Calculated properties

CaCu5-type LaNi5 | r2SCAN+D4 | site-resolved spin magnetic moment of Ni: 0.49 μB
inverse spinel NiFe2O4 (Imma) | HSE06+D3 (remark: D3 may have made this false) | site-resolved spin magnetic moment of Ni: 1.66 μB | site-resolved spin magnetic moment of Fe: 3.98 μB; vs experimental value: NiFe2O4 (Fd-3m): ordered moment = 4.73 μB (for Fe, octahedral site, neutron diffraction); NiFe2O4 (inverse spinel, Fd-3m): ordered moment = 2.22 μB (for Ni, neutron diffraction)
Heusler Ni2TiAl | r2SCAN+D3 | site-resolved spin magnetic moment of Ni: 0.00 μB
rhombohedral Ni3TeO6 (No. 146) | DFT (PBE) | site-resolved spin magnetic moment of Ni: 1.50 μB; vs experimental value: ordered moment = 1.93 μB (for Ni, 1.5 K, neutron powder diffraction)